optB88-vdW gives cubic VN a modulus of elasticity in shear (isotropic) of 158 GPa, an isotropic Young's modulus of 407 GPa, an orientation-averaged Poisson's ratio of 0.289, a C11 of 620 GPa, a C12 of 171 GPa and a C13 of 171 GPa. When it is measured, the shear modulus is 159 GPa (isotropic average) and the Young's modulus is 357 GPa (NaCl type). When VN (Fm-3m) is measured, the Poisson's ratio is 0.256 (film, VRH average of measured elastic constants), the C11 is 533 GPa (film, line-focus acoustic microscopy) and the C12 is 135 GPa (film, line-focus acoustic microscopy).
PBE0 gives wolframite-type MnMoO4 a calculated smallest direct gap of 3.70 eV.
r²SCAN+D3 gives pyrite FeS2 a formation energy of -0.57 eV atom⁻¹. When it is measured, the formation enthalpy is -177.9 kJ/mol (298 K).
HSE predicts that monoclinic Ag3VO4 has a calculated smallest direct gap of 2.64 eV.
r²SCAN predicts that BaMnF4 [Cmc2_1] has a K0 of 58 GPa.
PBE0 predicts that CsGdZnTe3 [Cmcm] (based on the r²SCAN-rVV10 crystal structure) has a calculated smallest direct gap of 2.80 eV. As measured, it has a band gap of 2.12 eV (orthorhombic, approximate).
r²SCAN+D3 predicts that Na2CdSnS4 [C2] has a volume of 25.9 Å3/atom.
QSGW with the vertex predicts that InSb-I (based on the r²SCAN-rVV10 crystal structure) has a calculated smallest direct gap of 0.30 eV. In the lab, it shows a band gap of 0.17 eV (sphalerite, 300 K, direct).
LAK gives Hf2SnC MAX phase a volume of 17.8 Å3/atom.
revPBE predicts that barite (BaSO4) (remark: of the electrons alone, at long wavelengths) has a real part of the refractive index of 1.65 and a n_max − n_min of 0.0129. When it is measured, the refractive index is 1.637 (single value) and the size of the birefringence is 0.012 (baryte, single crystal, at 589 nm).
HSE gives ZnTe [F-43m] a volume of 29.1 Å3/atom. Measurements on ZnTe (F-43m) find a volume of 28.08 Å³/atom (diffraction).
QSGW with the vertex gives wurtzite CdS [P63mc] (on the r2SCAN+rVV10 structure) a calculated band gap Eg of 2.70 eV. As measured, it has a band gap of 2.45 eV (wurtzite).
DFT-LDA predicts that Na6Si3OS8 [P2_1/c] has a formation energy of -1.25 eV atom⁻¹.
LAK predicts that RuSe2 [Pa-3] has an a of 6.081 Å. In the lab, it shows a = 5.93 Å (C2 (pyrite type), diffraction).
r²SCAN predicts that Na2ZnSn2S6 [Fdd2] has an E_coh of 3.39 eV atom⁻¹.
revPBE gives Ag3CuS2 [I4_1/amd] a formation energy of -0.04 eV atom⁻¹.